At the r2SCAN level, CSi5 [No. 187] shows an atomic volume of 16.7 Å³ per atom. According to PBEsol, TiSiC2 [No. 156] has an a of 3.178 angstrom, a lattice constant c of 10.57 angstrom, a ρ_calc of 3.588 g/cm^3 and a mean nearest-neighbour distance of 1.935 angstrom. At the PBEsol level, ZrGeSb [P4/nmm] shows an a of 3.782 angstrom, a lattice constant c of 8.594 angstrom, a ρ_calc of 7.718 g/cm^3, a mean nearest-neighbour distance of 2.822 angstrom, a shortest Zr–neighbor distance in the first coordination shell of 2.861 angstrom and a longest Zr–neighbour distance in the first coordination sphere of 3.099 angstrom. At the r2SCAN level, NaLi3H8N4 [No. 5] (at 4.5 GPa) shows an atomic volume of 7.6 Å³ per atom. At the PBE level, Fe2PtPdNi8 [No. 6] (-1.5% uniaxial strain along [001]) shows a longest Pt–neighbour distance in the first coordination sphere of 2.697 angstrom and a strain averaged over the two transverse directions of 0.547 %. According to HSE06@PBE, Mg2CdHgTe4 [No. 8] has a calculated Eg of 1.78 eV. According to PET-MAD-S 1.6 (machine-learned potential), Hg3S2Se [No. 156] has an atomic volume of 27.3 Å³ per atom. At the PBEsol level, SnGe [No. 51] (at 6 GPa) shows an atomic volume of 26.0 Å³ per atom. At the PBEsol level, Na2YTe2F [No. 65] shows a me* of 0.32 m₀. At the PET-OMat-S (machine-learned potential) level, Sc2Ga2AlN5 [I4mm] (remark: without LO-TO splitting) shows a highest-frequency Γ mode without LO–TO splitting of 743 cm^-1. According to PBEsol, Pb2SeTe [No. 26] (-1.5% biaxial strain in the (100) plane) has a calculated Eg of 0.00 eV. Measurements on unstrained PbSe0.5Te0.5 (alloy, Fm-3m) find a band gap of 0.3 eV (300 K, optical gap). At the AM05 level, NaCu2Br3 [No. 63] shows a lowest ω_opt(Γ) (< 0 if imaginary) of -54.34 cm^-1. According to GW (G0W0@PBEsol), Mg2SSe [No. 115] (+3.6% biaxial strain in the (001) plane, other dimensions held) has a calculated direct band gap of 3.916 eV. According to PBEsol+D3, Ga4SeS3 [P3m1] (+1% biaxial strain in the (0001) plane) has a directionally averaged hole effective mass (harmonic mean) of 0.294 m₀, an E_strained − E_unstrained of 1.544 meV/atom and a mean in-plane stress σ∥ (positive = tensile) of 1.287 GPa. At the r2SCAN+D3(BJ) level, Te (tellurium) [No. 12] (remark: doubtful: it relaxed to a cell whose proportions differ from the given one's by over 8%) shows a DOS within ~0.2 eV of EF of 0.151 states/eV per atom, a ⟨vF⟩ of 5.660 10⁵ m/s and a relative total energy (P3121 phase taken as zero) of 56.03 meV/atom. According to PET-MAD-S 1.6 (machine-learned potential), TiTa2NbC4 [No. 12] (+2% uniaxial strain along [100], other dimensions held) has an E_strained − E_unstrained of 5.606 meV/atom and an axial stress under uniaxial loading (tensile positive) of 8.159 GPa. At the PBEsol level, CoAl3 [No. 166] shows a magnetic moment per atom of 0.11 μB/atom. At the EAM (force field) level, FeCoPd [No. 107] shows a bulk modulus B0 of 165 GPa. According to TPSS, ThReB4 [No. 65] has a DOS within ~0.4 eV of EF of 0.259 states/eV per atom. According to PBEsol, Li3SbO4 [Pmn21] (at 3 GPa) has an atomic volume of 10.9 Å³ per atom. Experiment gives Li3SbO4 (P2/c) at ambient pressure a volume of 9.49 Å³/atom (293 K, diffraction). At the PBE level, TiSO5 [No. 62] (+3% shear strain between [100] and [001]) (remark: doubtful) shows a directionally averaged hole effective mass (harmonic mean) of 1.630 m₀. At the LDA level, Na4ZrCO6 [No. 5] (-1.5% biaxial strain in the (010) plane) shows a calculated Eg of 3.62 eV. According to PBE, ScInN2 [No. 156] has a calculated direct band gap of 1.621 eV. At the PBEsol level, Bi2FeAlO6 [No. 146] (-1% biaxial strain in the (0001) plane) (remark: not the ground state) shows a maximum local spin moment of 3.923 μB, an E_strained − E_unstrained of 2.618 meV/atom and a mean in-plane stress σ∥ (positive = tensile) of -3.420 GPa. At the PBE level, YGa2Al3N6 [No. 156] (+2% biaxial strain in the (11-20) plane) shows a strain component in the direction normal to (11-20) of -1.132 %. At the PBE level, Ba2ScNbO6 [Amm2] shows a heat of formation of -3.08 eV atom⁻¹. According to PBE, a 2D sheet of GeBi2Te4 (+1% uniaxial strain in its plane, at right angles to a shortest lattice vector, other dimensions held) (remark: doubtful) has an electron affinity of 4.38 eV. According to rev-vdW-DF2, TiAlC2 [No. 123] has a heat of formation of -0.17 eV atom⁻¹. According to SevenNet-l3i5 (machine-learned potential), C15 ZrZn2 [No. 227] has an atomic volume of 17.0 Å³ per atom. In experiments on it, the volume is 16.86 Å³/atom (diffraction). At the PBEsol level, ZnAl2 [No. 139] (at 4 GPa) shows a lowest ω_opt(Γ) (< 0 if imaginary) of 121.5 cm^-1. According to GFN1-xTB (tight binding), W3MoS4Se4 [No. 156] (+2.4% uniaxial strain along [1-100]) has a calculated direct band gap of 1.595 eV. According to LDA, MoSi2C3 [No. 156] has a heat of formation of 0.11 eV atom⁻¹.